| Compound | Symmetry | Case | Theory | Remark | Result | measured |
|---|---|---|---|---|---|---|
| CuAg2SiTe4 | I-42m, no. 121 | - | r²SCAN | - | DOS near EF (about ±0.2 eV) 0.496 states/eV per atom | - |
| Zn2PdCuTi8 | I4/mmm, no. 139 | - | PET-OMAD-S (machine-learned potential) | - | lowest q = 0 optical phonon frequency ν_opt (minus sign if imaginary) 93.35 1/cm | - |
| La6PAs5 | C2/m | - | GGA-PBEsol | - | average volume per atom 28.2 Å^3/atom | - |
| Gd2S3-type yttrium sesquioxide | - | - | SevenNet-0 (machine-learned potential) | - | heat of formation -3.47 eV/atom | Y2O3 (Ia-3): formation enthalpy -3.9494 eV/atom (298 K) |
| Hf4C2AsSe | P-6m2 | -2.25% biaxial strain in the (0001) plane | GGA-PBEsol | - | average volume per atom 15.1 Å^3/atom | - |
| ordered PbHf0.5Ti0.5O3 | P4/mmm, no. 123 | - | GGA-PBEsol | doubtful | CBM effective mass 0.73 m0 | - |
| elemental nitrogen (N) | P-1, no. 2 | +1.5% uniaxial strain along [010] | r2SCANh | - | computed smallest direct gap 8.696 eV | N2 (Pa-3): optical gap 8.5 eV (film, 6 K, VUV absorption) |
| PtHf3Se8 | P-3m1, no. 164 | -3% biaxial strain in the (0001) plane | LDA | - | DOS near EF (about ±0.4 eV) 0.153 states/eV per atom | - |
| TiSc2As3 | I4/mmm, no. 139 | - | HSE | doubtful: it includes the strain energy of another functional's geometry | heat of formation -1.36 eV/atom | - |
| LaZrNO2 | Imma | - | GGA-PBEsol | - | computed Eg 1.84 eV | LaZrNO2 (Pnma): band gap 2.8 eV |
| Cu3Fe | I4/mmm, no. 139 | - | PBEsol+DMFT | - | largest long-lived d-shell local moment in the paramagnetic state 2.443 μ_B; largest instantaneous d-shell magnetic moment 2.635 μ_B | - |
| NpNa5O6 | C2/m, no. 12 | +2.25% biaxial strain in the (100) plane | r²SCAN | - | average volume per atom 13.3 Å^3/atom | unstrained NpNa5O6 (C2/m): volume 13.07 Å³/atom (298 K, diffraction) |